First-principles data

At the PBEsol level, the (001) surface plane of MnP-type PtGe (6.1 Å thick layer) shows a surface energy of 1.26 J/m². According to PBEsol, the (100) surface of TaRuN in P4/nmm (6.0 Å film) has a WF of 3.95 eV. According to PBEsol, the (010) surface plane of GeSi₂N₄ in P2₁/m (5.9 Å thick layer) has an ionization potential of 6.24 eV. At the PBEsol level, a Si-on-In substitution (Si_In) in MgIn₂S₄ in I4₁/amd (site fraction 1/8) shows a lattice parameter a of 7.569 angstrom, a c-axis length of 10.61 angstrom, an average bond length at the dopant site (6 nearest neighbors) of 2.402 angstrom and an atomic volume change ΔΩ/Ω0 of -2.370 %. At the SCAN level, the (101) surface of Li2PdH4 in I4/mmm (11.0 Å film) (remark: doubtful: it includes the strain energy of another functional's geometry) shows a surface energy of 0.26 J/m². According to PBEsol, HfZr₂N₃ in P3̄m1 has a lattice parameter a of 3.203 angstrom and a c-axis length of 7.866 angstrom. According to HSE06, Ge₂SbBiSe₅ in P3m1 has a theoretical Eg of 0.57 eV. Measurements on SiO2 (amorphous) find a mean surface energy of 0.259 J/m² (296 K, heat of solution). At the LDA level, the (110) surface plane of orthorhombic tridymite (SiO₂) in C222₁ (4.4 Å thick layer) (remark: doubtful: it includes the strain energy of another functional's geometry) shows a surface energy of 0.64 J/m². According to PBEsol, the (111) surface plane of L12 NbRu₃ (4.5 Å thick layer) has a D(E) averaged from about 0.2 eV below to about 0.2 eV above EF of 1.255 states/eV per atom. At the revPBE level, Ti₂C in C2/m shows a D(E) averaged from about 0.4 eV below to about 0.4 eV above EF of 0.642 states/eV per atom. According to PBE, a neutral Si vacancy in Si2N2O in Cmc21 (30-atom cell) has a net μ_spin per cell of 4 Bohr magnetons. According to PBEsol, cubic spinel SiGe₂N₄ (remark: doubtful) has a mixing energy relative to Ge₃N₄ and Si₃N₄ in the Fd3̄m structure of 73.80 meV/atom. According to PET-OMAD-S (machine-learned potential), a C-on-P substitution (C_P) in Ga₂Al₂N₂AsP in P2 (site fraction 1/4) has a substitutional energy of 1.45 eV. At the PET-OMAD-S (machine-learned potential) level, the (100) surface plane of Co₂NiSi₆ in I4/mmm (5.6 Å thick layer) shows a surface energy of 1.87 J/m². At the LDA level, a 2D form of ordered MoSe₁.₅S₀.₅ (remark: doubtful) shows an ionization potential of 5.54 eV. As measured, ZrVSi (P4/nmm) has a volume of 16.41 Å³/atom (diffraction). At the PET-MAD-S 1.6 (machine-learned potential) level, ZrVSi in P4/nmm shows an atomic volume of 16.4 Å³ per atom. At the PBE+D3(BJ) level, a 2D form of 2H-SnS₂ (layer number N = 1) shows a ⟨dNN⟩ of 2.586 angstrom, a thickness between the outermost atoms of 2.971 angstrom and a lattice parameter a of 3.666 angstrom. According to PBEsol+D3(BJ), an As-on-P substitution (As_P) in Zn₂PBr in R3m (+1% biaxial strain in the (0001) plane (indexed on the ordered cell), 1 in 7) (remark: doubtful: it includes the strain energy of another functional's geometry) has a substitutional energy of 0.15 eV. In the lab, HgTe (F-43m) shows an electron affinity of 5.5 eV. According to PBE, the (110) surface plane of cubic HgTe in F4̄3m (7.1 Å thick layer) has a conduction band minimum below the vacuum level of 4.27 eV. Experiment gives GeS (Pnma) a band gap of 1.65 eV (orthorhombic, direct). At the LDA level, orthorhombic GeS in Pnma shows a theoretical largest Eg near the Fermi energy of 1.018 eV and a theoretical energy separation between the highest filled and lowest empty states of 1.018 eV. According to LDA, a 2D form of Sc₂Sb₂S₃Te₃ in Cm (layer number N = 1) has an ionization potential of 5.35 eV. At the r2SCAN+D3(BJ) level, a Sb-on-Se substitution (Sb_Se) (site 4 of 4) in SnSSe in Cm (site fraction 1/8) (remark: doubtful: it includes the strain energy of another functional's geometry) shows a substitutional energy of 2.16 eV. According to PBE, the (001) surface plane of gamma-AlH₃ (8.6 Å thick layer) has an ionization potential of 5.73 eV. At the MACE-MPA-0 (machine-learned potential) level, a neutral Si-on-Co antisite (Si_Co) (site 2 of 2) in TiVCo₂Si₂ in Pmn2₁ (24-atom host supercell, chemical potentials taken from the elemental phases) shows an energy of formation of 0.94 eV.